First-principles data

Formula & Space group & Case & Functional & Remark & Result & expt. \\
\hline
AlSb (aluminium antimonide) & Cm & relaxed from P1 & DFT (PBEsol) & - & lattice parameter a 20.52 Å; unit-cell parameter b 3.900 Å; cell parameter along the c axis 5.817 Å; theoretical density 5.362 g/cm3; mean NN distance 2.829 Å; lattice angle β of the conventional cell 98.26 ° & AlSb (F-43m): density = 4.3 g/cm³ \\
Sb$_{2}$S$_{3}$ (antimony(III) sulfide) & - & sheet, uniaxially strained by +2.4% along a shortest lattice vector & DFT-LDA & - & ionization potential 5.8 eV & - \\
Pb$_{3}$ZrTi$_{2}$O$_{9}$ & Pm & - & SevenNet-l3i5+D3(BJ) (machine-learned potential) & without LO-TO splitting & top zone-centre optical mode 796 cm-1 & - \\
HfSnZr$_{2}$Te$_{8}$ & - & sheet & DFT (PBE) & - & E$_{form}$ -0.6 eV/atom & - \\
ordered W$_{0.5}$Mo$_{0.5}$Te$_{2}$ & - & sheet, in-plane strain: +1%, biaxial & PW91 & - & electronic density of states near the Fermi level (within about 0.2 eV) 0.164 states/eV per atom; E(ε) − E(0) 3.122 meV atom⁻¹; mean in-plane 2D stress (positive = tensile) 1.225 N/m & - \\
Hf$_{2}$TiNb$_{4}$N$_{7}$ & Imm2 & sheared by +2.25% between the [100] and [001] axes & PET-MAD-S 1.6 (machine-learned potential) & - & E(ε) − E(0) 3.383 meV atom⁻¹; shear stress 4.406 GPa & - \\
W2MnAlO8 & Pc & - & PBE+U & - & atomic volume 11 Å3/atom & - \\
InGa$_{2}$Al$_{3}$N$_{6}$ & Cm & sheared by +6.75% between the [010] and [100] axes & HSE06@PBE & - & computed energy gap 3.1 eV & - \\
InSbSe$_{3}$ & - & sheet & DFT (PBE) & doubtful & EA 4.9 eV & - \\
Co$_{5}$Pd$_{2}$ & C2/m & - & MACE-MPA-0 (machine-learned potential) & without LO-TO splitting & top zone-centre optical mode 240 cm-1 & - \\
ZrHf$_{2}$MoSi$_{8}$ & C222 & - & PET-OMAD-S (machine-learned potential) & - & E$_{form}$ -0.6 eV/atom & - \\
NiCo2Sn2 & P3m1 & - & LAK & - & electronic density of states near the Fermi level (within about 0.2 eV) 0.821 states/eV per atom & - \\
WNbO4 & Cmmm & +3% biaxial strain in the (001) plane & PET-MAD-S 1.6 (machine-learned potential) & without LO-TO splitting & top zone-centre optical mode 595 cm-1 & - \\
Y$_{3}$Si$_{6}$N$_{11}$ & P4bm & - & DFT (r2SCAN) & - & harmonic average of the effective mass of holes over crystal directions 1.546 m0 & - \\
ThCr2Si2-type LaCo$_{2}$Si$_{2}$ & - & - & DFT (PBEsol) & - & lattice parameter a 3.929 Å; cell parameter along the c axis 10.08 Å; theoretical density 6.677 g/cm3; mean NN distance 2.436 Å & a = 4.018, c = 10.08 Å (diffraction) \\
Al5B2P7 & Imm2 & - & DFT (PBE) & - & computed minimum vertical band gap 0.891 eV & - \\